formula  space group  system  theory  remark  result  observed
ZnHfO3  R3c  -  MACE-MPA-0+D3(BJ) (machine-learned potential)  -  arithmetic mean of the Voigt and Reuss shear moduli 78.66 GPa; E_Hill 195.5 GPa; elastic stiffness c11 235.2 GPa; elastic stiffness c12 71.89 GPa; elastic stiffness c13 75.07 GPa; elastic stiffness c33 224.9 GPa  -
SrMgAl2Ge2  P-3m1  -  r2SCAN meta-GGA  -  volume per atom 21.6 Å3/atom  -
AgHg2GaS4  I-42m  -  optPBE-vdW  -  max. Γ phonon freq. (computed cell) 307.6 1/cm  -
AuAlS2  R-3m  -  PBEsol on HSE06 bands + spin-orbit coupling  -  directionally averaged electron mobility at 300 K 484.4 cm2/V·s; μn (⊥ c, T = 300 K) 508.4 cm2/V·s; c-axis electron mobility at 300 K 436.2 cm2/V·s; mean μe in the strained plane at 300 K 508.4 cm2/V·s; μe,⊥(300 K) along the strain-plane normal 436.2 cm2/V·s; p-type carrier mobility at 300 K (orientational average) 49.31 cm2/V·s  -
ErAu5  F-43m  -  DFT-LDA  -  DOS within ~0.2 eV of EF 3.321 states/eV per atom; spin polarisation near the Fermi level -87.69 %; largest single-site spin moment (m_max) 2.392 Bohr magnetons  -
LiCuInAlTe4  I-4  -  HSE12  -  volume per atom 30.0 Å3/atom  -
LaCu2BiO2Se2  P4mm  -  HSE06 hybrid DFT  -  calculated energy gap 1.03 eV  -
ordered Cd0.8Hg0.2Se  R3m  P = 8 GPa  HSE06 hybrid DFT  -  (V − V0)/V0 -11.34 %  -
CuCNS  P63mc  -  vdW-DF2  without LO-TO splitting  ω_max(Γ) 2150 1/cm  CuCNS (3-layer polytype, R3m): highest zone-centre phonon = 2173 cm⁻¹ (powder, Raman)
Ca2V2O7  P-1  (001) in-plane biaxial strain of +2%, no out-of-plane cell relaxation  r2SCAN meta-GGA  -  calculated Eg (direct) 3.164 eV  unstrained Ca2V2O7 (P-1): band gap = 2.67 eV (powder, UV-visible absorption edge)
Pb6CdTe7  I4/mmm  -  LC-ωPBE  -  volume per atom 33.0 Å3/atom  -
Si2STe2Se  Cm  -  DFT-LDA  -  formation energy per atom -0.23 eV/atom  -
MgMoO4  I41/amd  -  GGA-PBEsol  -  calculated Eg (direct) 3.705 eV  MgMoO4 (C2/m): optical gap = 4.97 eV (the energy at which the edge's Urbach tails converge, from 100 to 500 K, by optical absorption, on a single crystal)
Ta2ZrV2N5  P3m1  in the unit cell of Ta2NbV2N5  r2SCAN meta-GGA  -  DOS within ~0.2 eV of EF 0.223 states/eV per atom  -
PbSiO3  Pm-3m  -  GGA-PBEsol  without LO-TO splitting  ω_max(Γ) 555 1/cm  -
BeHg2Cd2S5  Imm2  -  HSE06 hybrid DFT  -  lowest zone-center optical phonon frequency (negative if imaginary) 21.82 1/cm  -
Cu2InAlS2Se2  P1  -  r2SCAN meta-GGA  -  lowest zone-center optical phonon frequency (negative if imaginary) 66.96 1/cm  -
VFePtPd  I-4m2  -  DFT-LDA  doubtful  volume per atom 13.0 Å3/atom  -
Pd3Ag3Sn2  P-6m2  -  r2SCAN meta-GGA  -  electrical resistivity at 300 K 16.2 μΩ-cm  -
La2PtS  R-3m  on the lattice of La2PtSe  PET-OMat-S (machine-learned potential)  -  lowest zone-center optical phonon frequency (negative if imaginary) 54.64 1/cm  -
Ba3AsBr3  Pm-3m  -  r2SCAN meta-GGA  -  ρ 4.160 g/cc; nearest-neighbor distance averaged over all atoms 3.310 angstrom; unit-cell parameter a 6.620 angstrom; ⟨dNN⟩ (Ba site, 6-fold coordination) 3.310 angstrom  -
AlCo3Ge2  P6/mmm  -  DFT-LDA  -  formation energy per atom -0.40 eV/atom  -
Ba3In2O6  I4/mmm  -  r2SCAN meta-GGA  -  lowest zone-center optical phonon frequency (negative if imaginary) 59.92 1/cm; orientationally averaged electronic relative permittivity εr,∞ 4.239; long-wavelength refractive index n∞ averaged over polarisation directions 2.059  -
CdZnSeTe  Pmm2  -  GGA-PBEsol  without LO-TO splitting  ω_max(Γ) 184 1/cm  -